Simulation summary

## Cs7Li2(PO4)2 (P-1), (100) surface
DFT-PBE results
specific surface energy: 0.07 J/m²

## KF (Fm-3m)
r2SCAN+rVV10 results
magnetization M: 0.00 μB per atom

## CsSiN2H (Pca21), (010) surface
r2SCAN+rVV10 results
valence band maximum below the vacuum level: 1.28 eV

## 4H polytype of SiC containing 10^20 Al dopant atoms/cm³ after 2000 °C growth in a 10^−1 bar hydrogen ambient with anion share 0.5 followed by annealing at 1200 °C
VASP (PBEsol) results
remark: hydrogen from H2 or its compound with the anion, whichever gives it the lower chemical potential; in holes, at the solubility limit
log₁₀ of the upper limit on doping in cm⁻³: 20.45

## CoLaSi₂(100) slab (Cmcm, #63)
DFT (r2SCAN) results
vacuum work function: 3.86 eV

## Ti4Cd5N3 (R-3m)
DFT (r2SCAN) results
E_f: -1.02 eV atom⁻¹

## Ni₄Mg₄Pu₃ (Immm, #71)
DFT (r2SCAN) results
remark: the magnetic order is undecided
magnetization M: 0.00 μB per atom

## Pt₄Gd₃Ba (Pmmn, #59)
DFT (r2SCAN) results
remark: the magnetic order is undecided
magnetization M: 2.74 μB per atom

## ZrGeSi₂ (Cmcm, #63)
DFT (r2SCAN) results
energy above the lowest-energy combination of other phases: 56 meV atom⁻¹
D(EF): 0.20 per eV per atom

## AlLiO₂ (P3̄m1, #164)
G0W0 from r2SCAN results
minimum direct band gap Eg (G0W0 on r2SCAN): 9.88 eV
offset of the smallest direct gap above the band gap in G0W0 starting from r2SCAN: 0.00 eV

## TiZrAs (I4/mmm, #139)
r2SCAN+rVV10 results
density: 6.75 g/cm3
energy above the lowest-energy combination of other phases: -91 meV atom⁻¹
energy of cohesion: 5.77 eV atom⁻¹
D(EF): 0.45 per eV per atom

## Ti₂NiTe₄(101) slab (C2/m, #12)
r2SCAN+rVV10 results
specific surface energy: 0.47 J/m²

## ZnO doped to 10^18.1 cm⁻³ with lithium, grown at 1150 °C in 10^0 bar of hydrogen with the anion chemical potential a fraction 0.9 of the way from the anion-poor to the anion-rich limit, and subsequently annealed at 900 °C
Our DFT code (r2SCAN) results
remark: hydrogen from H2 or its compound with the anion, whichever gives it the lower chemical potential
EF at 300 K: 0.172 eV
EA − EV: 0.234 eV
log10 of the number of compensating elementary charges per cm³: 12.15
decimal logarithm of the solubility in atoms per cubic centimetre: 21.03
supersaturation of the dopant: -1.33 eV

## Tl impurity in Cu at 425 °C and +1.4 GPa
Our DFT code (LDA) results
remark: positive pressure is hydrostatic tension
vacancy-impurity binding energy EB: 0.466 eV
impurity–vacancy exchange barrier: 0.313 eV
overall activation energy for diffusion of solute atoms: 1.67 eV
log base 10 of the solute diffusivity in square centimeters per second: -14.10

## Cd-MOF-74 with Mg substituted at 3 of the six metal sites and F on the linker rings
r2SCAN-D4 results
PH₃ binding strength: 79.4 kJ/mol
CO₂ binding strength: 53.4 kJ/mol
limiting pore diameter: 10 angstrom

## SnTh₃ (Pm3̄n, #223)
DFT-PBE results
magnetization M: 0.00 μB per atom

## PdBa(101̄2) slab (P6₃/mmc, #194)
DFT-PBE results
vacuum work function: 2.43 eV

## MnNi₂NaO₆ (C222₁, #20)
r2SCAN+U results
E_f: -1.36 eV atom⁻¹

## CdI2-type GeI2 (P-3m1)
an optimally tuned hybrid with spin-orbit coupling results
calculated VBM–CBM gap: 2.59 eV
experiment: band gap 2.59 eV (optical measurement)

## ZnSnF6 (R-3)
r2SCAN+rVV10 results
V/N: 12.7 Å³ per atom
experiment: volume 13.55 Å³/atom (diffraction)

## SrCsH₃ (Pm3̄m, #221)
r2SCAN+rVV10 results
V/N: 22.5 Å³ per atom

## C: diamond with 4 H added, in charge state −1, structure 6195a1
Our DFT code (PBEsol) results
total energy change from the initial state: -1.67 eV

## C15b Ni₄MgLa
DFT-PBE results
density: 7.25 g/cm3
energy above the lowest-energy combination of other phases: -23 meV atom⁻¹
energy of cohesion: 4.43 eV atom⁻¹
D(EF): 1.05 per eV per atom

## CaRuCdH6 (F-43m)
DFT (r2SCAN) results
V/N: 9.5 Å³ per atom